Computed values

r²SCAN+D3(BJ) run on MnPdO₄ (C2/m, monoclinic) finished: magnetic moment = 0.50 μB/atom
r2SCAN run on L10 AuCu (P4/mmm), +0.8% uniaxial strain along [110] (remark: doubtful) finished: average electron speed at the Fermi level = 9.976 10⁵ m/s
M06-SX run on Fr₂PdH₄ (I4/mmm, tetragonal) finished: theoretical minimum direct band gap = 3.584 eV
rVV10 run on Mn₄Pd₃Ni (I4/mmm, tetragonal) finished: magnetic moment = 2.20 μB/atom
LDA run on RbClF₆ (R3̄m, rhombohedral) finished: cell volume per atom = 14.3 Å^3/atom
r²SCAN-L run on Cd₅Sn₃ (P4/mmm, tetragonal) finished: near-Fermi-level density of states (DOS, window half-width ≈ 0.2 eV) = 0.397 states/eV per atom
HSE06 run on InGaZnO₄ (R3m, rhombohedral), +3% shear deformation between [112̄0] and [11̄00] finished: theoretical Eg = 2.96 eV [experiment: unstrained InGaZnO4 (R-3m): band gap 3.27 eV (powder, optical gap)]
PBEsol run on Sn2Ge2SSe3 (Cmmm) finished: formation energy per atom = -0.31 eV/atom
EAM (force field) run on FeCo₂Al₃ (P4/mmm, tetragonal) finished: cell volume per atom = 13.1 Å^3/atom
LDA run on CeReIn₅ (P4/mmm, tetragonal) finished: cell volume per atom = 22.6 Å^3/atom
PET-OMat-S (machine-learned potential) run on GdAlH6 (R-3m) (remark: without LO-TO splitting) finished: highest optical phonon frequency at Γ = 1655 cm-1
PBEsol run on Co5Ni3Fe2 (Amm2), on the lattice of Co5Ni3Pt2 finished: near-Fermi-level density of states (DOS, window half-width ≈ 0.2 eV) = 1.058 states/eV per atom, spin polarization near the Fermi level = -65.88 %, largest local spin magnetic moment μ_spin = 2.639 Bohr magnetons
SevenNet-0+D3(BJ) (machine-learned potential) run on Ba₄Mg₄AsP₃O₂ (Amm2, orthorhombic), (010) biaxial strain, ε = -1.5% finished: cell volume per atom = 22.1 Å^3/atom
r2SCAN run on La₂CoGa₈ (P4/mmm, tetragonal), +1% uniaxial deformation along [100] finished: cell length c = 11.46 Å, mass density = 6.819 g/cc, mean nearest-neighbour (NN) spacing = 2.815 Å, shortest La–neighbor distance in the first coordination shell = 3.083 Å, maximum first-shell La–neighbour separation r_max = 3.455 Å, average Poisson strain = -0.186 %
HSE06 run on Sc2C3N6 (R-3c), at 5 GPa finished: theoretical Eg = 4.60 eV
HSE12s run on CoIr₅Si₃ (I4̄m2, tetragonal) (remark: doubtful) finished: spin polarization near the Fermi level = 6.06 %, largest local spin magnetic moment μ_spin = 1.803 Bohr magnetons
PBEsol run on Al₂SSe₂ (Cc, monoclinic), +0.5% uniaxial deformation along [001] finished: E(ε) − E(0) = 0.110 meV per atom, stress along the uniaxial loading direction (positive for tension) = 0.331 GPa
r2SCAN run on ordered In₀.₃₇₅Ga₀.₅Al₀.₁₂₅P (Pm, monoclinic) finished: a = 7.967 Å, unit-cell parameter b = 3.971 Å, cell length c = 11.25 Å, mass density = 4.189 g/cc, mean nearest-neighbour (NN) spacing = 2.393 Å, lattice angle β of the conventional cell = 90.09 °
PBEsol run on PuSb (Fm-3m), +2.25% biaxial strain in the (001) plane, other dimensions held finished: magnetic moment = 2.51 μB/atom [experiment: unstrained PuSb (Fm-3m): saturation moment per atom 0.34 μB (single crystal, 5 K, SQUID magnetization)]
PBEsol run on Ni₅RuAl₆ (Cmmm, orthorhombic) finished: compression modulus = 180 GPa
LDA run on ZrSnSSe₃ (Cm, monoclinic), (100) biaxial strain, ε = -0.8% finished: theoretical Eg = 0.00 eV
r2SCAN run on Fe₃Pt₂Ni (C2/m, monoclinic) finished: formation energy per atom = -0.20 eV/atom
MACE-MPA-0 (machine-learned potential) run on Co2Mn3 (C2/m) (remark: not the ground state; without LO-TO splitting) finished: highest optical phonon frequency at Γ = 184 cm-1
PBEsol run on Sr₂Ca₂Bi₂Se (I4/mmm, tetragonal) finished: formation energy per atom = -1.18 eV/atom